First-principles data

Nb2AlC [R3m] by WC (remark: doubtful: it includes the strain energy of another functional's geometry) → formation energy from the elements -0.58 eV atom⁻¹
BaAg2GeSSe3 [P1] by PBEsol → volume per atom 25.1 Å³ per atom
ordered Y2Se1.5S0.5Te [No. 5] by r²SCAN (remark: doubtful) → hole conductivity effective mass (directional harmonic mean) 0.394 m₀
WGe2 [No. 139], -0.5% uniaxial strain parallel to [110] by PBEsol → N(E) within ~0.2 eV of EF 0.288 states/eV per atom, mean Fermi velocity ⟨vF⟩ 4.628 10⁵ m/s, strain energy 0.483 meV/atom, uniaxial stress (tension positive) -2.026 GPa
Sn2TiS2Se4 [No. 164], +1.5% biaxial strain parallel to (0001) by HSE06+D3(BJ) → theoretical direct gap Eg,dir 0.826 eV, strain energy 4.604 meV/atom, average in-plane normal stress (+ tensile, − compressive) 2.221 GPa
EuCo2Ge2 [No. 139] by MACE-MPA-0 (machine-learned potential) → volume per atom 17.0 Å³ per atom
Ta2CrMn2Fe [No. 12] by BLYP → N(E) within ~0.2 eV of EF 1.246 states/eV per atom, spin polarization near the Fermi level -10.70 %, maximum local spin moment 1.334 μ_B
Cs2PbH4 [No. 139] by PBEsol+SOC (remark: without LO-TO splitting) → top zone-centre optical mode 881 cm-1
Hg4CdSeTe4 [R3m], +3.6% shear strain between [11-20] and [0001] by r²SCAN+rVV10 → strain energy 1.461 meV/atom, shearing stress (τ) 0.392 GPa
Zr2AgAuZn2 [P-6m2], at 5 GPa by PBEsol → N(E) within ~0.2 eV of EF 0.501 states/eV per atom
SrMoO4 [I41/amd] by PBEsol → volume per atom 16.5 Å³ per atom; vs experiment: SrMoO4 (I41/a): volume = 14.64 Å³/atom (298 K, diffraction)
LaZrAu2Ge2 [No. 164] by PBEsol → wavenumber of the lowest-lying optical phonon at the Brillouin zone centre (negative if imaginary) -32.82 cm-1